| compound | space group | case | theory | remark | result | experimental value |
|---|---|---|---|---|---|---|
| scandium niobate (ScNbO4) | No. 115 | - | GW (G0W0@PBE) | - | calculated Eg^dir 3.293 eV | ScNbO4 (monoclinic wolframite-type, P2/c): band gap = 4.8 eV (powder, UV-vis diffuse reflectance) |
| protactinium nitride (PaN) | No. 194 | - | DFT (r2SCAN) | - | D_calc 13.27 g/cc; average nearest-neighbor distance 2.488 Å; lattice constant a 3.423 Å; unit cell dimension c 6.043 Å; shortest distance between protactinium and a neighbouring atom 2.488 Å | - |
| InGaNSb | R3m | +2.4% biaxial strain in the (0001) plane | DFT-PBEsol | - | lattice constant a 3.971 Å; unit cell dimension c 19.46 Å; D_calc 6.004 g/cc; average nearest-neighbor distance 2.197 Å; shortest Sb–neighbor distance in the first coordination shell 2.581 Å; maximum distance from Sb to its first-shell neighbors 2.850 Å | - |
| ordered Sc2Se0.5Te2.5 | No. 8 | external pressure of 4 GPa | vdW-DF2 | - | atomic volume 29.0 Å³/atom | - |
| MgSc4P4O | P-43m | - | DFT-PBEsol | - | formation energy from the elements -1.23 eV/atom | - |
| cubic barium zirconate | - | - | PET-OMat-S (machine-learned potential) | - | bulk modulus 148 GPa | - |
| K2LiVS4 | No. 70 | -2% (001) biaxial strain | DFT-PBEsol | - | calculated bandgap 1.39 eV | - |
| ordered Sn0.1Si0.4Ge0.5 | No. 82 | uniaxially strained by -1.6% along [001] | DFT (r2SCAN) | - | effective mass of electrons 0.26 m_e | - |
| Al3AsSb2 | Imm2 | - | DFT-PBEsol | without LO-TO splitting | ω_max(Γ) 342 cm-1 | - |
| ZrRuCo5Ge6 | No. 35 | -1.5% (010) biaxial strain | DFT-PBEsol | - | calculated bandgap 0.00 eV | - |
| RuCu3Al8 | No. 21 | - | DFT (LDA) | - | maximum distance from Ru to its first-shell neighbors 2.539 Å | - |
| TiSiC2 | No. 186 | lattice fixed to that of HfSiC2 | DFT-PBEsol | - | calculated Eg^dir 1.064 eV | - |
| Si8Ge7C | No. 216 | - | RPBE | - | DOS within ~0.4 eV of EF 0.089 states/eV per atom | - |
| La4InSnSi4 | No. 83 | - | DFT-PBE | - | lowest zone-center optical phonon frequency (negative if imaginary) 64.99 cm-1 | - |
| TiWO5 | No. 38 | (010) biaxial strain, ε∥ = +2.4%, ε⊥ = 0 | PET-OMAD-S (machine-learned potential) | - | ΔE vs. the undeformed cell 21.93 meV/atom; mean in-plane stress (negative in compression) 10.78 GPa | - |
| PtSeTe | No. 164 | P-3m1 ordering, 25% unlike pairs | optB88-vdW | doubtful: it includes the strain energy of another functional's geometry | formation energy from the elements -0.33 eV/atom | - |
| Mn3AgZn2 | No. 65 | - | MACE-MPA-0 (machine-learned potential) | without LO-TO splitting | ω_max(Γ) 225 cm-1 | - |
| PdPt2NiSi4 | No. 6 | - | DFT (r2SCAN) | - | atomic volume 14.3 Å³/atom | - |
| wurtzite H4NF | - | - | PBE+D3 | doubtful | harmonic mean of the directional hole effective masses 6.528 m_e | - |
| FeCoPdRh | Pmmm | - | vdW-DF-cx | - | calculated bandgap 0.00 eV | - |
| HfZrSnO6 | No. 156 | external pressure of 7.5 GPa | DFT (LDA) | - | harmonic mean of the directional hole effective masses 0.941 m_e | - |
| SrGeS3 | No. 155 | - | MACE-MPA-0 (machine-learned potential) | without LO-TO splitting | ω_max(Γ) 331 cm-1 | - |
| WSSe | - | nanosheet | PBE0@PBE | - | calculated bandgap 3.04 eV | - |
| crednerite CuMnO2 | - | uniaxially strained by +0.75% along [010] | DFT-PBE | doubtful | DOS within ~0.2 eV of EF 0.095 states/eV per atom; spin polarization near EF 60.15 % | - |
| Hf2ZrTiO8 | No. 1 | - | SevenNet-0 (machine-learned potential) | - | formation energy from the elements -3.39 eV/atom | - |
| aluminum monoselenide (AlSe) | - | nanosheet, uniaxial Δa/a0 = +1.5%, with a the shortest lattice vector | DFT (LDA) | - | E_vac − E_CBM 3.59 eV | - |
| Ga2AlPAs2 | No. 156 | -0.5% (0001) biaxial strain | DFT-PBE | - | out-of-plane strain normal to (0001) 0.222 % | - |
| ZrRuSi | No. 189 | under +2.25% shear between [1-100] and [11-20] | DFT-PBEsol | - | average nearest-neighbor distance 2.556 Å; shortest Zr–neighbor distance in the first coordination shell 2.705 Å; maximum distance from Zr to its first-shell neighbors 3.048 Å | - |
| MnV2C2 | No. 55 | - | DFT-PBE | - | formation energy from the elements -0.19 eV/atom | - |
| Na2S | P63/mmc | at 8 GPa | DFT-PBE | - | harmonic mean of the directional hole effective masses 0.560 m_e | - |
| Tl2Ga2SeTe3 | No. 65 | - | DFT-PBE | - | D_calc 6.700 g/cc; average nearest-neighbor distance 2.804 Å; lattice constant a 12.04 Å; unit-cell parameter b 12.17 Å; unit cell dimension c 6.832 Å | - |
| rock-salt germanium monosulfide | No. 225 | - | DFT (r2SCAN) | doubtful: it includes the strain energy of another functional's geometry | structural energy difference relative to the Pnma form 99.67 meV/atom | - |